Computed values

sulfur (space group No. 12)
functional: PBE
mean atomic volume: 18.6 Å^3/atom
experiment: S (Fddd): volume = 25.78 Å³/atom (diffraction)

Ta2VN3 (space group No. 164), at 1.5 GPa
functional: PBE
DOS within ~0.2 eV of EF: 0.572 states/eV per atom

V4HCl (space group No. 2)
functional: PET-OMat-S (machine-learned potential)
polycrystalline shear modulus in the Voigt-Reuss-Hill approximation: 52.51 GPa
Young's modulus E in the Hill approximation: 136.2 GPa

selenium (space group No. 152)
functional: LDA
minimum optical phonon frequency ω_min at the Γ point (imaginary modes negative): 135.6 cm-1

Ag2AuSn (space group P3m1), +1.5% biaxial strain in the (0001) plane, other dimensions held
functional: RPBE
mean magnitude of the group velocity on the Fermi surface: 10.18 10⁵ m/s

1T-HfSe2 (space group P-3m1), -0.5% biaxial strain in the (0001) plane
functional: r²SCAN+rVV10
hole effective mass (harmonic mean over directions): 0.266 m_e
E_strain: 0.649 meV/atom
average in-plane stress (tensile positive): -0.765 GPa

CrSSe (space group P2/m)
functional: LDA (VWN)
remark: doubtful
DOS within ~0.2 eV of EF: 0.586 states/eV per atom

indium phosphide (space group No. 186), on the lattice of InAs
functional: HSE06
calculated band gap: 0.61 eV
experiment: InP (P63mc): band gap = 1.42 eV (nanostructure, 300 K, photoluminescence)

In2GaAl3P6 (space group No. 8), -2% uniaxial strain along [010]
functional: PW91
calculated minimum direct band gap: 1.485 eV

Sn9Pb3O16 (space group No. 21)
functional: r2SCAN
effective mass of electrons: 0.31 m_e

V2WMoS8 (space group No. 25)
functional: optB88-vdW
formation energy per atom: -1.11 eV atom⁻¹

potassium bromide (space group No. 225), on the lattice of KCl
functional: SCAN
hole effective mass (harmonic mean over directions): 1.121 m_e

ScIn4GaN6 (space group No. 12), -1.6% biaxial strain in the (001) plane
functional: PBEsol
length of lattice vector a: 16.44 Å
cell parameter along the b axis: 3.169 Å
c lattice constant: 5.661 Å
density: 7.811 g/cm3
mean nearest-neighbour distance: 2.212 Å
shortest In nearest-neighbour distance: 2.253 Å

Cu11Ni (space group No. 187)
functional: PET-OMat-S (machine-learned potential)
mean atomic volume: 11.7 Å^3/atom

YFeO3 (space group Pm-3m)
functional: r2SCAN
total magnetic moment per atom: 0.74 μB per atom

Ag5Ge2 (space group No. 166), -0.5% biaxial strain in the (10-10) plane
functional: PET-OMat-S (machine-learned potential)
mean atomic volume: 18.9 Å^3/atom